crystal	symmetry	system	functional	remark	result	expt.
rhombohedral BTO	-	-	rigid-ion Morse (force field)	doubtful	average volume per atom 12.8 Å³/atom	volume = 12.85 Å³/atom (diffraction)
CoBaAsO6	#149	cell parameters taken from BaRhAsO6	DFT-PBEsol	without LO-TO splitting	highest-frequency Γ mode without LO–TO splitting 666 cm-1	-